Formula & Space group & System & Method & Mean electron effective mass [m_e] & experiment \\
\hline
wurtzite CuCl & P63mc & +1.6% uniaxial strain along [1-100] & LDA & 0.18 & unstrained CuCl (F-43m): electron mass 0.5 m_e (quoted handbook value) \\